First-principles data

ilmenite-type NiMnO3, (0001) plane strained biaxially by -3%, remaining dimensions unchanged by PBEsol -> calculated band gap 0.7 eV; vs measured: NiMnO3 (rhombohedral, R-3): band gap = 2.2 eV (nanostructure, UV-visible absorption)
Al2AgNaS4 in #82 by r²SCAN -> formation energy -1.2 eV per atom
Sn6SiO8 in #216 by r²SCAN -> volume 19 Å³ per atom; vs measured: Sn6SiO8 (P63mc): volume = 18.77 Å³/atom (diffraction)
Pt2TiSe5Te in #8, under 3 GPa pressure by LDA -> density of states within about 0.2 eV of the Fermi level 0.207 states/eV per atom